DFT results

With HSE, we obtain for Pb4Hf2Ti2SeO11 [P1] (close pair) a lattice constant a of 7.771 Å, a lattice constant b of 9.258 Å, a lattice constant c of 10.13 Å and a shortest distance between the two Se atoms of 3.692 Å. Calculations on Cl substituting for Te (next to 3 Be and 1 Zn) in Be3HgZn2Te6 [P3m1] (1 in 18) with r²SCAN yield a lattice constant a of 4.217 Å, a lattice constant c of 20.95 Å, a mean distance from the doped site to its 4 nearest neighbours of 2.936 Å and a change in volume per atom of 1.506 %. Calculations on the Co-Cu-Al compound Co<sub>3</sub>Cu<sub>2</sub>Al<sub>2</sub> [R3m, No. 160] with r²SCAN yield a lattice constant a of 2.618 Å and a lattice constant c of 43.17 Å. Calculations on the barium mercury sulfide Ba<sub>2</sub>HgS<sub>3</sub> [Pnma, No. 62] with r²SCAN yield a lattice constant a of 8.980 Å, a lattice constant b of 4.374 Å and a lattice constant c of 17.40 Å. Calculations on an In substitutional on Zn (site 1 of 4) in ordered Cd<sub>0.125</sub>Zn<sub>0.875</sub>O [Amm2, No. 38] (site fraction 1/14) with r²SCAN yield a lattice constant a of 6.654 Å, a lattice constant b of 7.886 Å, a lattice constant c of 8.012 Å, a mean distance from the doped site to its 4 nearest neighbours of 2.086 Å and a change in volume per atom of 2.371 %. With r²SCAN, we obtain for a Nb substitutional on Ta in Ta-Fe compound TaFe [Pm-3m, No. 221] (site fraction 1/16) a lattice constant a of 3.063 Å, a mean distance from the doped site to its 8 nearest neighbours of 2.662 Å and a change in volume per atom of 0.111 %. Calculations on the scandium tin nitride Sc<sub>6</sub>Sn<sub>2</sub>N [Fm-3m, No. 225] with r²SCAN yield a lattice constant a of 8.973 Å. Calculations on a Se substitutional on S (3-fold site) in silver gold sulfide AgAuS<sub>2</sub> [P2<sub>1</sub>/c, No. 14] (Se doping level: 3.12%) with HSE yield a lattice constant a of 6.297 Å, a lattice constant b of 8.940 Å, a lattice constant c of 6.476 Å, a mean distance from the doped site to its 3 nearest neighbours of 2.502 Å and a change in volume per atom of 0.340 %. With r2SCAN+D3(BJ), we obtain for AlPSe<sub>3</sub> [C2/m, No. 12] a lattice constant a of 17.06 Å, a lattice constant b of 3.457 Å and a lattice constant c of 10.01 Å. Calculations on monoclinic caustic soda with r²SCAN yield a lattice constant a of 3.375 Å, a lattice constant b of 3.360 Å and a lattice constant c of 5.662 Å. With HSE, we obtain for potassium metaborate [R-3c, No. 167] a lattice constant a of 12.79 Å and a lattice constant c of 7.425 Å. Measurements on KBO2 (R-3c) find a = 12.76, c = 7.34 Å (diffraction). Calculations on a Zn substitutional on Cu in Sr-Cu-Ga compound Sr<sub>3</sub>Cu<sub>2</sub>Ga<sub>7</sub> [C2/m, No. 12] (site fraction 1/6) with r²SCAN yield a lattice constant a of 9.841 Å, a lattice constant b of 5.680 Å, a lattice constant c of 9.280 Å, a mean distance from the doped site to its 6 nearest neighbours of 2.638 Å and a change in volume per atom of 0.574 %.